Relaxed structures from a DFT study of interstitial Ni in SiC (F-43m)

They can include metastable forms and reference structures, such as a clean host or a free molecule. Learned potentials proposed many of the starting structures, and made any amorphous part.

A periodic cell (C36NiSi36, charge +2, atomic moments summing to 1.6 μB), relaxed in r2SCAN with forces of up to 0.10 eV/Å left:
73
Lattice="0 -4.3567 8.7134 8.7134 0 4.3567 -4.3567 8.7134 0" pbc="T T T"
C 1.115 1.051 1.063
C -1.058 3.232 1.064
Si 2.204 -0.037 2.152
Si 0.036 2.128 2.167
Si 0.045 6.534 2.153
Si -2.028 4.443 2.276
C 1.123 -1.125 3.246
C -1.055 1.051 3.246
C 3.289 1.05 3.244
C 1.116 3.239 3.245
C 3.234 5.474 3.18
C 1.12 7.616 3.241
C -0.999 5.475 3.304
Si 6.684 2.023 4.212
Si 4.264 4.444 4.213
Si 0.032 -0.036 4.334
Si 4.367 -0.032 4.323
Si -2.128 2.132 4.338
Si 2.199 2.128 4.319
Si 2.182 6.534 4.337
Si 0.058 4.324 4.362
Si -2.145 6.529 4.357
C 3.299 -1.111 5.438
C 1.122 1.053 5.425
C 5.475 1.053 5.424
C -1.055 3.236 5.418
C 3.29 3.234 5.423
Ni 5.475 3.236 5.421
C -3.222 5.407 5.409
C 1.131 5.421 5.431
C 5.477 5.417 5.422
C 3.299 7.592 5.415
Si 0.054 -2.215 6.482
Si 2.181 -0.057 6.515
Si 6.579 -0.041 6.53
Si 0.034 2.148 6.506
Si -2.137 4.324 6.509
Si 2.204 4.343 6.532
Si 0.029 6.504 6.521
Si 4.372 6.512 6.528
Si 4.265 2.026 6.631
C 1.105 -1.139 7.603
C 5.471 -1.119 7.604
C -1.055 1.055 7.591
C -3.227 3.22 7.59
C 1.118 3.233 7.599
C 5.479 3.236 7.602
C -1.06 5.413 7.601
C 3.295 5.421 7.604
C 3.237 0.995 7.662
Si 2.205 -2.22 8.69
Si 6.561 -2.204 8.693
Si 4.387 -0.063 8.719
Si 0.028 -0.023 8.669
Si -2.127 2.147 8.67
Si 2.177 2.147 8.704
Si -4.295 4.294 8.689
Si 0.025 4.328 8.685
Si 4.374 4.345 8.686
C 5.476 -3.299 9.778
C 3.289 -1.134 9.792
C 7.657 -1.127 9.781
C 1.091 1.059 9.779
C 5.471 1.055 9.775
C -1.062 3.234 9.778
C 3.295 3.234 9.751
Si 2.175 -0.038 10.84
Si 4.391 2.171 10.835
Si 2.207 4.309 10.837
Si 4.368 -2.233 10.866
Si 6.581 -0.02 10.858
C 7.715 -3.364 11.896
C 5.476 -1.125 11.951

A periodic cell (C36NiSi36, charge +3, net moment 3 μB), relaxed in HSE06 with forces of up to 0.23 eV/Å left:
73
Lattice="0 -4.3567 8.7134 8.7134 0 4.3567 -4.3567 8.7134 0" pbc="T T T"
C 1.096 1.09 1.081
C -1.094 3.269 1.084
Si 2.177 0.013 2.192
Si 0.012 2.178 2.165
Si 2.174 4.345 2.177
Si -2.168 4.357 2.179
Si 0.017 6.538 2.193
C -1.073 1.074 3.235
C 1.09 -1.083 3.261
C 3.27 1.088 3.266
C 1.085 3.266 3.265
C 3.244 5.434 3.284
C -1.092 5.453 3.263
C 1.094 7.628 3.27
Si 0.006 -0.008 4.346
Si 2.197 2.18 4.338
Si 0.02 4.381 4.328
Si -2.172 6.551 4.346
Si 4.358 -0.003 4.355
Si 8.688 0.019 4.375
Si 6.535 2.16 4.368
Si 4.351 4.35 4.36
Si 2.166 6.54 4.365
C 3.273 -1.09 5.442
C 1.118 1.072 5.422
C 5.445 1.084 5.446
C -1.074 3.286 5.422
C 3.264 3.269 5.438
C 1.086 5.444 5.449
C -3.274 5.467 5.428
C 3.272 7.62 5.442
C 5.428 5.435 5.468
Si 0.002 -2.184 6.54
Si 4.367 -2.169 6.526
Si 2.194 -0.017 6.529
Si 6.528 -0.015 6.518
Si 0.17 2.199 6.505
Si 4.347 2.172 6.513
Si 2.196 4.368 6.525
Si -2.177 4.498 6.54
Ni -2.138 2.138 6.557
Si 4.347 6.54 6.551
C 1.09 -1.085 7.618
C 5.452 -1.085 7.624
C 3.266 1.095 7.615
C -3.279 3.288 7.633
C 1.113 3.287 7.635
C 5.429 3.28 7.598
C 3.27 5.445 7.623
C -1.073 5.476 7.635
C -1.067 1.057 7.654
Si 6.534 2.171 8.557
Si 2.179 -2.171 8.721
Si 6.528 -2.199 8.697
Si 0.039 -0.027 8.749
Si 4.327 -0.024 8.678
Si 2.183 2.171 8.711
Si 0.004 4.364 8.714
Si 4.355 4.361 8.707
Si -2.196 2.202 8.877
C 5.442 -3.265 9.797
C 3.27 -1.083 9.804
C 7.637 -1.114 9.78
C 1.094 1.098 9.807
C 5.417 1.084 9.773
C -1.072 3.288 9.828
C 3.248 3.288 9.789
Si 4.342 -2.199 10.883
Si 6.521 -0.167 10.879
Si 4.211 2.177 10.89
Si 2.162 4.367 10.894
C 7.624 -3.267 11.976
C 5.426 -1.118 11.994

A periodic cell (C36NiSi36, charge +2, net moment 2 μB), relaxed in HSE06 with forces of up to 0.21 eV/Å left:
73
Lattice="0 -4.3567 8.7134 8.7134 0 4.3567 -4.3567 8.7134 0" pbc="T T T"
C 1.093 1.087 1.08
C -1.09 3.263 1.086
Si 2.177 0.015 2.19
Si 0.01 2.176 2.166
Si 2.167 4.344 2.171
Si -2.17 4.357 2.174
Si 0.017 6.536 2.193
C -1.074 1.07 3.239
C 1.089 -1.085 3.26
C 3.271 1.088 3.267
C 1.093 3.258 3.256
C -1.089 5.443 3.263
C 3.241 5.433 3.277
C 1.093 7.627 3.271
Si 2.194 2.181 4.341
Si 0.031 4.366 4.325
Si -2.17 6.55 4.34
Si 0.009 -0.002 4.35
Si 4.356 -0.001 4.355
Si 8.683 0.008 4.384
Si 6.535 2.164 4.369
Si 4.352 4.356 4.356
Si 2.165 6.539 4.364
C 3.273 -1.096 5.442
C 1.119 1.075 5.429
C 5.444 1.082 5.446
C -1.062 3.291 5.417
C 3.265 3.27 5.437
C 1.087 5.441 5.446
C -3.278 5.472 5.423
C 3.261 7.615 5.447
C 5.432 5.438 5.46
Si 0.002 -2.179 6.541
Si 4.37 -2.171 6.525
Si 2.197 -0.015 6.533
Si 6.528 -0.015 6.522
Ni -2.184 2.18 6.53
Si 4.345 2.173 6.513
Si 2.195 4.369 6.526
Si -2.176 4.5 6.534
Si 4.349 6.541 6.545
Si 0.151 2.161 6.553
C 1.094 -1.091 7.621
C 5.452 -1.091 7.623
C 3.271 1.09 7.624
C -3.285 3.299 7.649
C 1.116 3.291 7.633
C 5.428 3.282 7.593
C 3.271 5.446 7.621
C -1.069 5.474 7.639
C -1.046 1.084 7.658
Si 6.514 2.159 8.558
Si 2.178 -2.173 8.722
Si 6.532 -2.192 8.701
Si 0.022 -0.029 8.733
Si 4.337 -0.032 8.689
Si 2.181 2.174 8.71
Si 0.008 4.365 8.719
Si 4.354 4.363 8.705
Si -2.154 2.172 8.86
C 5.444 -3.261 9.802
C 3.268 -1.087 9.806
C 7.636 -1.105 9.786
C 1.088 1.092 9.798
C 5.407 1.081 9.76
C -1.071 3.289 9.831
C 3.243 3.292 9.789
Si 4.346 -2.191 10.887
Si 6.537 -0.137 10.891
Si 4.207 2.165 10.869
Si 2.163 4.371 10.897
C 7.625 -3.268 11.979
C 5.435 -1.108 11.992

A periodic cell (C36NiSi36, charge +1, net moment 1 μB), relaxed in HSE06 with forces of up to 0.10 eV/Å left:
73
Lattice="0 -4.3567 8.7134 8.7134 0 4.3567 -4.3567 8.7134 0" pbc="T T T"
C 1.092 1.091 1.089
C -1.087 3.26 1.095
Si 2.178 0.012 2.185
Si 0.01 2.178 2.175
Si 2.176 4.348 2.175
Si -2.171 4.359 2.176
Si 0.016 6.539 2.182
C -1.079 1.076 3.249
C 1.088 -1.082 3.262
C 3.27 1.089 3.267
C 1.093 3.265 3.26
C 3.25 5.438 3.278
C -1.085 5.453 3.256
C 1.096 7.628 3.269
Si 2.189 2.182 4.344
Si 0.019 4.375 4.334
Si -2.174 6.546 4.34
Si 0.002 0 4.354
Si 4.358 0 4.354
Si 8.693 0.019 4.372
Si 6.534 2.171 4.37
Si 4.357 4.359 4.357
Si 2.175 6.544 4.364
C 3.273 -1.095 5.439
C 1.111 1.076 5.428
C 5.443 1.084 5.448
C -1.046 3.322 5.426
C 3.267 3.27 5.437
C 1.095 5.449 5.442
C -3.276 5.467 5.426
C 3.265 7.624 5.448
C 5.434 5.439 5.461
Si 0.001 -2.181 6.538
Si 2.186 -0.016 6.528
Si 6.53 -0.009 6.528
Ni -2.2 2.136 6.526
Si 0.115 2.175 6.533
Si 4.346 2.175 6.521
Si 2.191 4.367 6.527
Si -2.173 4.473 6.529
Si 0.012 6.538 6.525
Si 4.35 6.542 6.543
C 1.097 -1.101 7.622
C 5.449 -1.096 7.617
C 3.262 1.084 7.614
C 1.115 3.281 7.629
C 5.434 3.277 7.603
C 3.271 5.445 7.622
C -1.07 5.469 7.633
C -1.03 1.064 7.672
C -3.28 3.331 7.661
Si 6.521 2.165 8.603
Si 2.181 -2.18 8.719
Si 6.532 -2.19 8.702
Si 0.022 -0.028 8.728
Si 4.333 -0.03 8.686
Si 2.181 2.174 8.709
Si 0.005 4.359 8.711
Si 4.358 4.361 8.709
Si -2.169 2.179 8.825
C 5.393 1.043 9.749
C 5.443 -3.265 9.799
C 3.264 -1.094 9.803
C 7.632 -1.107 9.79
C 1.096 1.087 9.801
C -1.072 3.284 9.825
C 3.25 3.283 9.793
Si 4.347 -2.189 10.887
Si 6.523 -0.117 10.881
Si 4.245 2.167 10.875
Si 2.169 4.37 10.894
C 7.616 -3.26 11.981
C 5.434 -1.109 11.992

A periodic cell (C36NiSi36), relaxed in HSE06 with forces of up to 0.14 eV/Å left:
73
Lattice="0 -4.3567 8.7134 8.7134 0 4.3567 -4.3567 8.7134 0" pbc="T T T"
C 1.089 1.095 1.095
C -1.085 3.259 1.099
Si 2.178 0.007 2.18
Si 0.009 2.178 2.181
Si -2.172 4.358 2.177
Si 0.015 6.54 2.176
C 1.089 -1.086 3.262
C -1.082 1.076 3.251
C 3.27 1.087 3.266
C 1.098 3.267 3.258
C 3.256 5.439 3.276
C -1.083 5.456 3.253
C 1.097 7.628 3.268
Si 2.184 2.18 4.346
Si 0.021 4.374 4.335
Si -2.175 6.54 4.343
Si -0.003 -0.001 4.354
Si 4.359 -0.001 4.355
Si 8.698 0.018 4.373
Si 6.532 2.179 4.366
Si 4.359 4.361 4.355
Si 2.182 6.543 4.362
C 3.27 -1.096 5.439
C 1.103 1.076 5.429
C 5.443 1.086 5.449
C -1.03 3.319 5.385
C 3.266 3.268 5.439
C -3.273 5.459 5.431
C 1.099 5.453 5.439
C 5.439 5.44 5.457
C 3.261 7.627 5.452
Si 0 -2.179 6.536
Si 2.179 -0.012 6.529
Si 6.528 -0.008 6.534
Ni -2.18 2.179 6.532
Si 0.075 2.177 6.528
Si 4.347 2.176 6.527
Si -2.174 4.43 6.53
Si 2.186 4.364 6.528
Si 0.008 6.533 6.525
Si 4.351 6.539 6.538
C 1.098 -1.104 7.624
C 5.441 -1.099 7.616
C 3.257 1.083 7.611
C 1.105 3.275 7.626
C 5.435 3.274 7.608
C 3.269 5.445 7.621
C -1.075 5.456 7.628
C -1.03 1.032 7.676
C -3.322 3.325 7.678
Si 6.534 2.176 8.637
Si 2.18 -2.186 8.717
Si 6.532 -2.184 8.704
Si 0.02 -0.018 8.728
Si 4.34 -0.018 8.695
Si 2.181 2.174 8.709
Si 0.004 4.357 8.708
Si 4.358 4.357 8.71
Si -2.176 2.182 8.784
C 5.388 1.034 9.745
C 5.443 -3.265 9.799
C 3.264 -1.099 9.798
C 7.63 -1.104 9.79
C 1.103 1.086 9.808
C -1.075 3.28 9.813
C 3.256 3.279 9.793
Si 4.351 -2.183 10.888
Si 6.533 -0.073 10.89
Si 2.186 -0.007 10.889
Si 4.284 2.181 10.891
Si 2.175 4.368 10.892
C 7.615 -3.257 11.984
C 5.434 -1.103 11.991

A periodic cell (C36NiSi36, charge +4, net moment 4 μB), relaxed in HSE06 with forces of up to 0.10 eV/Å left:
73
Lattice="0 -4.3567 8.7134 8.7134 0 4.3567 -4.3567 8.7134 0" pbc="T T T"
C 1.104 1.073 1.064
C -1.092 3.252 1.071
Si 0.008 2.154 2.148
Si 2.18 -0.006 2.181
Si -2.174 4.336 2.166
Si 0.022 6.517 2.183
C 1.091 -1.102 3.246
C -1.074 1.058 3.222
C 1.088 3.243 3.245
C -1.091 5.428 3.249
C 3.271 1.074 3.251
C 3.243 5.414 3.267
C 1.094 7.614 3.257
Si 0.004 -0.027 4.326
Si 4.359 -0.019 4.341
Si 2.198 2.161 4.324
Si 4.35 4.334 4.346
Si 0.03 4.356 4.306
Si -2.17 6.531 4.325
Si 2.167 6.522 4.348
Si 8.681 0.012 4.364
Si 6.534 2.146 4.356
C 3.271 -1.108 5.423
C 1.114 1.059 5.405
C 5.442 1.073 5.429
C -1.09 3.268 5.402
C 3.262 3.257 5.421
C -3.279 5.449 5.411
C 1.084 5.428 5.431
C 3.273 7.605 5.425
C 5.426 5.418 5.455
Si -0.002 -2.198 6.524
Si 2.193 -0.035 6.512
Si 6.529 -0.029 6.503
Si 0.172 2.18 6.498
Si 4.34 2.153 6.498
Si 2.193 4.351 6.509
Si -2.159 4.491 6.504
Si 0.014 6.528 6.51
Si 4.343 6.524 6.537
Ni -2.146 2.135 6.574
C 1.092 -1.104 7.598
C 5.451 -1.1 7.604
C -1.055 1.049 7.626
C 3.261 1.076 7.601
C -3.29 3.262 7.623
C 1.111 3.275 7.619
C 5.423 3.262 7.581
C 3.266 5.432 7.607
C -1.072 5.455 7.621
Si 6.524 2.151 8.54
Si 2.179 -2.189 8.704
Si 6.522 -2.215 8.681
Si 0.037 -0.053 8.732
Si 4.328 -0.042 8.662
Si 2.179 2.15 8.695
Si 0.007 4.344 8.705
Si 4.347 4.343 8.688
Si -2.196 2.187 8.881
C 5.44 -3.28 9.781
C 3.271 -1.099 9.787
C 7.636 -1.128 9.761
C 1.09 1.077 9.788
C 5.428 1.071 9.754
C -1.067 3.271 9.819
C 3.244 3.272 9.771
Si 6.508 -0.186 10.849
Si 4.344 -2.214 10.871
Si 2.171 -0.033 10.871
Si 4.202 2.154 10.869
Si 2.162 4.351 10.881
C 7.623 -3.278 11.958
C 5.428 -1.129 11.978

A periodic cell (C36NiSi36, charge +3, net moment 3 μB), relaxed in DD-RSH-CAM with forces of up to 0.13 eV/Å left:
73
Lattice="0 -4.3567 8.7134 8.7134 0 4.3567 -4.3567 8.7134 0" pbc="T T T"
C 1.1 1.093 1.08
C -1.091 3.267 1.088
Si 2.177 0.013 2.193
Si 0.015 2.171 2.162
Si 2.17 4.342 2.18
Si -2.171 4.353 2.175
Si 0.017 6.536 2.195
C -1.073 1.074 3.233
C 1.088 -1.082 3.259
C 3.27 1.091 3.265
C 1.084 3.264 3.264
C 3.241 5.434 3.284
C -1.092 5.453 3.259
C 1.095 7.631 3.273
Si 0.007 -0.007 4.346
Si 2.196 2.177 4.337
Si 0.021 4.381 4.33
Si -2.172 6.548 4.341
Si 4.357 -0.003 4.355
Si 8.692 0.021 4.375
Si 6.535 2.155 4.371
Si 4.351 4.347 4.359
Si 2.165 6.535 4.368
C 3.274 -1.092 5.44
C 1.122 1.074 5.422
C 5.444 1.085 5.449
C -1.062 3.297 5.405
C 3.262 3.271 5.437
C -3.274 5.468 5.423
C 3.27 7.62 5.44
C 1.087 5.448 5.452
C 5.425 5.436 5.471
Si 0.005 -2.185 6.536
Si 4.369 -2.169 6.529
Si 2.195 -0.019 6.528
Si 6.532 -0.018 6.518
Si 0.175 2.199 6.506
Si 4.343 2.169 6.513
Si 2.197 4.368 6.527
Si -2.174 4.5 6.532
Si 4.344 6.536 6.549
Ni -2.149 2.136 6.555
C 1.094 -1.087 7.617
C 5.452 -1.085 7.621
C 3.26 1.097 7.615
C -3.294 3.301 7.646
C 1.116 3.292 7.634
C 5.426 3.28 7.595
C 3.269 5.448 7.622
C -1.072 5.473 7.635
C -1.05 1.059 7.666
Si 6.539 2.177 8.552
Si 2.184 -2.17 8.72
Si 6.528 -2.199 8.697
Si 0.039 -0.032 8.748
Si 4.327 -0.024 8.678
Si 2.18 2.173 8.712
Si 0.004 4.361 8.717
Si 4.353 4.359 8.705
Si -2.196 2.2 8.883
C 5.441 -3.26 9.798
C 3.267 -1.081 9.806
C 7.64 -1.117 9.777
C 1.096 1.099 9.808
C 5.407 1.071 9.764
C -1.071 3.29 9.833
C 3.244 3.292 9.789
Si 4.341 -2.198 10.885
Si 6.521 -0.182 10.879
Si 4.204 2.186 10.899
Si 2.161 4.369 10.896
C 7.624 -3.26 11.975
C 5.426 -1.122 11.999

A periodic cell (C36NiSi36, charge +2, net moment 2 μB), relaxed in DD-RSH-CAM with forces of up to 0.14 eV/Å left:
73
Lattice="0 -4.3567 8.7134 8.7134 0 4.3567 -4.3567 8.7134 0" pbc="T T T"
C 1.096 1.088 1.083
C -1.09 3.262 1.09
Si 2.178 0.016 2.191
Si 0.012 2.176 2.165
Si 2.172 4.344 2.171
Si -2.171 4.358 2.176
Si 0.021 6.539 2.191
C -1.074 1.07 3.236
C 1.088 -1.08 3.262
C 3.27 1.087 3.267
C 1.093 3.257 3.255
C -1.086 5.447 3.261
C 3.239 5.43 3.281
C 1.097 7.627 3.272
Si 2.195 2.182 4.339
Si 0.036 4.375 4.32
Si -2.171 6.553 4.338
Si 0.004 -0.002 4.352
Si 4.358 0 4.354
Si 8.681 0.018 4.389
Si 6.533 2.164 4.372
Si 4.357 4.357 4.357
Si 2.169 6.541 4.367
C 3.277 -1.097 5.439
C 1.122 1.072 5.425
C 5.442 1.081 5.449
C -1.054 3.295 5.406
C 3.266 3.271 5.433
C 1.091 5.442 5.447
C -3.278 5.476 5.422
C 5.432 5.439 5.468
C 3.262 7.616 5.451
Si -0.001 -2.179 6.539
Si 4.373 -2.169 6.525
Si 2.195 -0.02 6.529
Si 6.527 -0.015 6.524
Ni -2.18 2.195 6.529
Si 0.162 2.161 6.547
Si 4.341 2.175 6.513
Si 2.197 4.369 6.526
Si -2.174 4.521 6.533
Si 4.348 6.543 6.551
C 1.093 -1.095 7.62
C 5.451 -1.093 7.622
C 3.266 1.087 7.617
C 1.119 3.286 7.63
C 5.426 3.28 7.591
C 3.271 5.444 7.624
C -1.067 5.477 7.638
C -1.048 1.069 7.66
C -3.295 3.303 7.658
Si 6.514 2.159 8.548
Si 2.179 -2.17 8.722
Si 6.53 -2.194 8.7
Si 0.024 -0.03 8.735
Si 4.333 -0.03 8.687
Si 2.181 2.174 8.709
Si 0.007 4.361 8.715
Si 4.354 4.362 8.707
Si -2.157 2.173 8.871
C 5.44 -3.263 9.799
C 3.266 -1.091 9.805
C 7.631 -1.11 9.786
C 1.092 1.089 9.8
C 5.405 1.067 9.762
C -1.069 3.287 9.834
C 3.24 3.289 9.79
Si 4.343 -2.192 10.887
Si 6.532 -0.15 10.893
Si 4.196 2.166 10.874
Si 2.162 4.373 10.895
C 7.621 -3.266 11.98
C 5.431 -1.116 11.994

A periodic cell (C36NiSi36, charge +1, net moment 1 μB), relaxed in DD-RSH-CAM with forces of up to 0.10 eV/Å left:
73
Lattice="0 -4.3567 8.7134 8.7134 0 4.3567 -4.3567 8.7134 0" pbc="T T T"
C 1.092 1.091 1.089
C -1.086 3.26 1.095
Si 2.178 0.013 2.186
Si 0.01 2.178 2.175
Si 2.177 4.348 2.175
Si -2.17 4.357 2.177
Si 0.018 6.54 2.183
C -1.079 1.074 3.246
C 1.088 -1.082 3.262
C 3.27 1.089 3.266
C 1.093 3.265 3.26
C 3.249 5.436 3.279
C -1.084 5.453 3.255
C 1.097 7.627 3.27
Si 2.19 2.182 4.342
Si 0.023 4.377 4.332
Si -2.173 6.547 4.339
Si 0.001 -0.001 4.354
Si 4.359 0 4.354
Si 8.692 0.021 4.375
Si 6.533 2.171 4.37
Si 4.358 4.359 4.357
Si 2.176 6.544 4.365
C 3.274 -1.097 5.438
C 1.114 1.074 5.425
C 5.442 1.084 5.448
C -1.042 3.32 5.419
C 3.266 3.27 5.436
C 1.096 5.448 5.442
C -3.277 5.469 5.425
C 3.265 7.623 5.449
C 5.433 5.438 5.465
Si 0 -2.18 6.538
Si 2.186 -0.017 6.527
Si 6.529 -0.01 6.528
Ni -2.194 2.147 6.527
Si 0.126 2.175 6.53
Si 4.344 2.175 6.52
Si 2.192 4.368 6.527
Si -2.174 4.479 6.529
Si 0.013 6.539 6.525
Si 4.349 6.542 6.544
C 1.097 -1.101 7.622
C 5.447 -1.097 7.616
C 3.259 1.084 7.611
C 1.117 3.282 7.629
C 5.432 3.276 7.601
C 3.27 5.445 7.622
C -1.07 5.47 7.633
C -1.029 1.06 7.673
C -3.287 3.328 7.666
Si 6.522 2.166 8.598
Si 2.181 -2.179 8.72
Si 6.531 -2.19 8.701
Si 0.025 -0.026 8.732
Si 4.33 -0.028 8.684
Si 2.181 2.174 8.709
Si 0.005 4.359 8.711
Si 4.357 4.361 8.709
Si -2.171 2.181 8.835
C 5.387 1.036 9.745
C 5.442 -3.265 9.798
C 3.263 -1.095 9.802
C 7.631 -1.109 9.788
C 1.098 1.087 9.804
C -1.071 3.285 9.828
C 3.249 3.283 9.792
Si 4.347 -2.188 10.886
Si 6.522 -0.12 10.882
Si 4.241 2.17 10.879
Si 2.169 4.37 10.894
C 7.616 -3.26 11.982
C 5.432 -1.111 11.993

A periodic cell (C36NiSi36), relaxed in DD-RSH-CAM with forces of up to 0.18 eV/Å left:
73
Lattice="0 -4.3567 8.7134 8.7134 0 4.3567 -4.3567 8.7134 0" pbc="T T T"
C 1.089 1.095 1.095
C -1.085 3.259 1.099
Si 2.178 0.007 2.18
Si 0.009 2.178 2.182
Si -2.173 4.358 2.177
Si 0.014 6.54 2.176
C 1.089 -1.086 3.262
C -1.083 1.076 3.252
C 3.27 1.087 3.266
C 1.098 3.267 3.258
C 3.257 5.439 3.276
C -1.083 5.456 3.253
C 1.097 7.627 3.268
Si 2.184 2.18 4.346
Si 0.021 4.374 4.335
Si -2.175 6.54 4.343
Si -0.003 -0.001 4.355
Si 4.359 -0.001 4.355
Si 8.698 0.019 4.374
Si 6.532 2.179 4.366
Si 4.359 4.361 4.355
Si 2.182 6.542 4.362
C 3.27 -1.096 5.439
C 1.103 1.077 5.43
C 5.444 1.086 5.449
C -1.03 3.32 5.385
C 3.266 3.268 5.438
C -3.273 5.458 5.432
C 1.099 5.453 5.439
C 5.439 5.441 5.457
C 3.261 7.627 5.452
Si 0 -2.179 6.536
Si 2.179 -0.012 6.528
Si 6.529 -0.008 6.535
Ni -2.18 2.179 6.532
Si 0.071 2.176 6.528
Si 4.348 2.176 6.527
Si -2.174 4.426 6.53
Si 2.186 4.364 6.528
Si 0.008 6.533 6.525
Si 4.351 6.539 6.537
C 1.098 -1.104 7.624
C 5.441 -1.099 7.616
C 3.257 1.084 7.611
C 1.104 3.275 7.625
C 5.436 3.273 7.609
C 3.269 5.445 7.621
C -1.076 5.455 7.628
C -1.029 1.032 7.676
C -3.321 3.325 7.678
Si 6.534 2.176 8.641
Si 2.181 -2.186 8.717
Si 6.532 -2.184 8.704
Si 0.02 -0.018 8.728
Si 4.34 -0.018 8.695
Si 2.181 2.175 8.709
Si 0.003 4.356 8.707
Si 4.359 4.357 8.711
Si -2.176 2.181 8.78
C 5.387 1.034 9.744
C 5.443 -3.265 9.799
C 3.264 -1.099 9.798
C 7.629 -1.104 9.791
C 1.103 1.086 9.808
C -1.076 3.279 9.812
C 3.257 3.278 9.793
Si 4.351 -2.183 10.888
Si 6.533 -0.068 10.89
Si 2.186 -0.007 10.889
Si 4.289 2.181 10.891
Si 2.176 4.367 10.891
C 7.615 -3.257 11.983
C 5.434 -1.102 11.989

A periodic cell (C36NiSi36, charge +4, net moment 4 μB), relaxed in DD-RSH-CAM:
73
Lattice="0 -4.3567 8.7134 8.7134 0 4.3567 -4.3567 8.7134 0" pbc="T T T"
C 1.098 1.075 1.064
C -1.094 3.249 1.07
Si 2.181 -0.005 2.182
Si 0.01 2.154 2.154
Si -2.177 4.335 2.167
Si 0.022 6.514 2.183
C 1.088 -1.1 3.242
C -1.076 1.058 3.22
C 3.27 1.073 3.249
C 1.086 3.246 3.246
C -1.093 5.434 3.243
C 3.239 5.416 3.266
C 1.096 7.615 3.253
Si 0.005 -0.025 4.331
Si 4.362 -0.023 4.34
Si 2.2 2.157 4.323
Si 4.348 4.33 4.342
Si 0.026 4.358 4.317
Si -2.171 6.532 4.325
Si 8.684 0.007 4.363
Si 6.53 2.14 4.357
Si 2.166 6.517 4.352
C 3.274 -1.108 5.42
C 1.121 1.057 5.404
C 5.441 1.07 5.43
C -1.076 3.284 5.39
C 3.26 3.256 5.421
C 1.085 5.433 5.432
C -3.28 5.454 5.403
C 3.267 7.605 5.423
C 5.421 5.417 5.453
Si -0.003 -2.199 6.523
Si 2.199 -0.037 6.516
Si 6.53 -0.033 6.505
Si 0.181 2.174 6.504
Si 4.342 2.151 6.498
Si 2.196 4.351 6.512
Si -2.168 4.496 6.511
Si 0.017 6.529 6.517
Si 4.339 6.521 6.535
Ni -2.145 2.134 6.557
C 1.093 -1.107 7.596
C 5.451 -1.099 7.602
C -1.049 1.038 7.631
C 3.262 1.078 7.598
C -3.305 3.285 7.623
C 1.117 3.278 7.617
C 5.422 3.264 7.58
C 3.265 5.435 7.603
C -1.073 5.46 7.619
Si 6.526 2.152 8.543
Si 2.184 -2.187 8.713
Si 6.526 -2.213 8.681
Si 0.038 -0.056 8.739
Si 4.332 -0.04 8.667
Si 2.183 2.153 8.695
Si 0.009 4.346 8.706
Si 4.345 4.344 8.686
Si -2.194 2.18 8.884
C 5.441 -3.275 9.779
C 3.269 -1.099 9.789
C 7.637 -1.133 9.756
C 1.095 1.08 9.786
C 5.414 1.057 9.751
C -1.07 3.274 9.817
C 3.243 3.276 9.77
Si 4.344 -2.216 10.873
Si 6.515 -0.197 10.855
Si 2.172 -0.034 10.877
Si 4.2 2.161 10.875
Si 2.16 4.35 10.878
C 7.62 -3.275 11.954
C 5.426 -1.138 11.977
